{"compound": "BiSbS3", "system": "Si dopant on a Bi site (SiBi) in a sheet, substitution level 1/4", "method": "DFT-PBE", "remark": "doubtful", "electron work function [eV]": 4.76}
{"compound": "TaMo3Se8", "system": "2D sheet", "method": "DFT-PBEsol", "electron work function [eV]": 5.37}
{"compound": "NbSSe", "space_group": "#160", "system": "2D sheet, 2 monolayers", "method": "MS2", "remark": "doubtful", "electron work function [eV]": 5.75}
{"compound": "CdCoTe2", "space_group": "#160", "system": "(11-20) facet, 6.4-Å-thick slab", "method": "DFT-PBE", "remark": "not the ground state", "electron work function [eV]": 4.91}
{"compound": "NbRu2Al", "space_group": "#123", "system": "(110) facet, 4.3-Å-thick slab", "method": "DFT (LDA)", "electron work function [eV]": 4.79}
{"compound": "TiTaNb2C4", "space_group": "P4mm", "system": "(110) surface, 6.6 Å film", "method": "DFT-PBEsol", "electron work function [eV]": 3.55}
{"compound": "rocksalt indium phosphide", "system": "(001) facet, 8.2-Å-thick slab", "method": "RPBE", "electron work function [eV]": 4.73, "expt.": "InP (zincblende, F-43m): work function = 4.65 eV"}
{"compound": "HfTa2Si6", "space_group": "C222", "system": "(001) surface, 19.9 Å film", "method": "DFT (r2SCAN)", "electron work function [eV]": 4.14}
{"compound": "B2 HfRu", "space_group": "#221", "system": "(110) facet, 11.3-Å-thick slab", "method": "DFT-PBEsol", "electron work function [eV]": 4.44}
{"compound": "Hf5CN4", "space_group": "I4/m", "system": "(110) surface, 10.2 Å film", "method": "vdW-DF-cx", "electron work function [eV]": 2.36}
{"compound": "AlZr", "space_group": "#187", "system": "(11-20) facet, 6.1-Å-thick slab", "method": "DFT-PBE", "electron work function [eV]": 3.09}
{"compound": "fluorite-type cobalt disilicide", "system": "(111) facet, 9.2-Å-thick slab", "method": "DFT (r2SCAN)", "electron work function [eV]": 5.35, "expt.": "CoSi2 (Fm-3m): work function = 4.4 eV (approximate mid-value of reported values)"}
{"compound": "Fe3C (iron carbide)", "system": "thin film exposing the (100) face, thickness ≈ 8 Å, Ru substituted for the outermost Fe", "method": "DFT-PBE", "electron work function [eV]": 4.25}
{"compound": "α-cobalt", "space_group": "#194", "system": "(0001) facet, 15.9-Å-thick slab", "method": "DFT-PBE", "electron work function [eV]": 4.99, "expt.": "work function = 5.1 eV (hcp, (0001) face, 300 K, photoemission)"}
{"compound": "Nb4S4Te3Se", "system": "sheet", "method": "DFT-PBE", "remark": "doubtful", "electron work function [eV]": 5.41}
{"compound": "MoSSe", "system": "Cl dopant on a Se site (ClSe) in a sheet, x_Cl = 14.3%", "method": "HSEsol", "remark": "doubtful", "electron work function [eV]": 3.92}